Calculated properties

CsI in Fm-3m | PBE+D3 | V/N 62 A^3/atom; vs experiment: CsI (Pm-3m): volume 47.62 Å³/atom (diffraction)
wurtzite MgTe in P63mc | PET-OMAD-S (machine-learned potential) | V/N 33 A^3/atom; vs experiment: volume 33.00 Å³/atom (diffraction)
InGaAlAs3 in P3m1 | SevenNet-l3i5 (machine-learned potential) | V/N 26 A^3/atom
orthorhombic VNCl in Cmmm, P = 2 GPa | DFT (PBE) | V/N 14 A^3/atom
tetragonal BaIn4Si3 in P4/mmm | PET-MAD-S 1.6 (machine-learned potential) (remark: doubtful: it relaxed to a cell whose proportions differ from the given one's by over 8%) | V/N 26 A^3/atom
tetragonal SnHfO4 in P-421m | PET-MAD-S 1.6+D3(BJ) (machine-learned potential) | V/N 12 A^3/atom
orthorhombic NiCoB2 in Pmn21 | DFT (PBEsol) | V/N 8 A^3/atom
monoclinic In4Al4As7Sb in Pm, +1% equibiaxial strain in (001) | DFT (PBE) | V/N 27 A^3/atom